Computed values

| crystal | space group | system | functional | remark | result | lab value |
|---|---|---|---|---|---|---|
| Al3Cu3Ir2 | P-6m2, #187 | at p = 6 GPa | DFT-PBE | - | D(E) averaged from about 0.2 eV below to about 0.2 eV above E_F 0.400 states/eV per atom | - |
| Ca3SiSe | Imma | - | HSE06@PBE | - | calculated direct band gap 1.032 eV | - |
| ordered WS0.5Se1.5 | P-6m2, #187 | P-6m2 atomic arrangement with 20% mixed pairs | PET-OMat-S+D3(BJ) (machine-learned potential) | - | average volume per atom 19.4 Å^3/atom | - |
| Pb3S2Se | P-3m1, #164 | - | DFT-PBEsol | - | heat of formation -0.55 eV/atom | - |
| SnPbS4 | P3m1 | - | DFT-PBE | - | effective mass of electrons 0.38 m₀ | - |
| BiKTe2 | R-3m, #166 | ε_biax = +1.6% in the (0001) plane, all other strains zero | DFT-PBE | doubtful | hole eff. mass (directional harmonic avg.) 1.438 m₀ | - |
| CdPbTe2 | Fd-3m, #227 | - | DFT-PBEsol | - | average volume per atom 30.1 Å^3/atom | - |
| ZrCe2O6 | P-3m1, #164 | - | DFT-PBEsol | - | average volume per atom 12.3 Å^3/atom | - |
| ZnPbTe2 | - | isolated sheet, under an in-plane biaxial strain of +0.5% | PBE0@PBE | - | calculated energy gap 2.25 eV | - |
| BiSbSe3 | R3m | - | r²SCAN+D4 | - | elastic modulus C13 17.36 GPa; elastic modulus C33 32.98 GPa; elastic modulus C44 16.69 GPa | - |
| BaZrO3 | P4mm | on the lattice of PbZrO3 | DFT-r2SCAN | - | average nearest-neighbor distance 2.253 Å; average distance from the Ba site to its 4 nearest neighbors 2.923 Å | - |
| NbZr2Hf2N5 | I4/mmm, #139 | (110) biaxial strain, ε = +1% | DFT-PBE | - | strain along the (110) plane normal -0.354 % | - |
| PtIrGeSi | P4mm | - | DFT-PBE | - | D(E) averaged from about 0.2 eV below to about 0.2 eV above E_F 0.380 states/eV per atom; average Fermi velocity 5.263 10⁵ m/s | - |
| PbTlI2Br | P4/mmm, #123 | - | MACE-MPA-0 (machine-learned potential) | - | shear modulus (VRH average) 5.48 GPa; polycrystalline Young's modulus (Hill) 15.01 GPa; total energy with respect to the Pmmm structure 1.73 meV/atom | - |
| B2 MnNi | - | (001) biaxial strain, ε = -2% | DFT-PBE | - | D(E) averaged from about 0.2 eV below to about 0.2 eV above E_F 0.650 states/eV per atom; average Fermi velocity 3.924 10⁵ m/s; spin polarization P close to the Fermi level -54.42 %; largest single-site spin moment (m_max) 3.539 μB; mean in-plane stress (negative in compression) 0.134 GPa | - |
| Ni2VP2O9 | I4cm | - | PBE+U | - | a-axis length 9.081 Å; unit cell dimension c 8.780 Å | - |
| AgP2BiTe6 | - | isolated sheet | DFT-PBE | - | average nearest-neighbor distance 2.554 Å; thickness t measured between outermost atomic centres 3.725 Å; a-axis length 7.193 Å; first-shell ⟨d⟩ at the Te site 2.489 Å | - |
| Mo2TaS4TeSe | - | isolated sheet | DFT-PBEsol | - | D(E) averaged from about 0.2 eV below to about 0.2 eV above E_F 0.373 states/eV per atom | - |
| HfN | P63/mmc, #194 | (0001) biaxial strain, ε = -3% | DFT-PBEsol | doubtful: the k-mesh, or the interpolation on it, may be too coarse | D(E) averaged from about 0.2 eV below to about 0.2 eV above E_F 0.279 states/eV per atom; average Fermi velocity 5.528 10⁵ m/s | - |
| Al2RuBiO6 | R3, #146 | - | DFT-r2SCAN | - | magnetic moment 0.10 Bohr magnetons per atom | - |
| BaPbSn2O6 | Pm | on the lattice of BaPbTi2O6 | DFT-PBEsol | - | hole eff. mass (directional harmonic avg.) 1.259 m₀ | - |
| Si2N2O | Cmc21 | +3% uniaxial strain along [010] | DFT-PBE | - | a-axis length 8.893 Å; lattice parameter b 5.714 Å; unit cell dimension c 4.881 Å; density 2.683 g/cm³; average nearest-neighbor distance 1.677 Å; d_min(Si–first shell) 1.638 Å | Si2N2O (Cmc21): a = 8.891, b = 5.478, c = 4.83 Å (diffraction, on the paper's own axes); unstrained Si2N2O (sinoite, Cmc21): density 2.84 g/cm³ |
| ordered Cd0.5Hg0.25Zn0.25S | P3m1, #156 | P3m1 atomic arrangement with 30% mixed pairs | PBE+D3 | - | calculated energy gap 0.63 eV | - |
| NaNCO | R3m, #160 | ε = +2.4% along [0001], all other strain components zero | DFT-PBE | without LO-TO splitting | top zone-centre optical mode 2237 1/cm | - |
| BiSbTe3 | C2/m | C2/m order with 67% unlike pairs | PBE+D3(BJ) | - | average volume per atom 32.4 Å^3/atom | - |
| ReTaS2Se2 | P3m1, #156 | - | DFT (LDA) | doubtful: it includes the strain energy of another functional's geometry | heat of formation -0.68 eV/atom | - |
| ordered Zr0.75Ti0.25N | P4/mmm, #123 | (001) biaxial strain, ε = -0.75% | DFT-PBE | - | average volume per atom 11.5 Å^3/atom | - |
| Ta2PdS4Se2 | - | isolated sheet | DFT-PBEsol | doubtful | workfunction 5.38 eV | - |
| Al5Nb | P-3m1, #164 | - | PET-MAD-S 1.6 (machine-learned potential) | - | heat of formation -0.03 eV/atom | - |
| ordered Mg0.2Zn0.8O | C2/m, #12 | - | r²SCAN+D4 | - | average volume per atom 9.6 Å^3/atom | - |
| 4H-ZnS | - | initial symmetry P63mc, configuration 2 | PET-OMat-S+D3(BJ) (machine-learned potential) | - | total energy with respect to the P63mc structure (form 1) 0.38 meV/atom | - |
| WO3 | Pm-3m | +1.6% uniaxial strain along [001] | SevenNet-l3i5 (machine-learned potential) | - | strain energy E_s 6.365 meV/atom; uniaxial stress (+ tensile, − compressive) 8.630 GPa | - |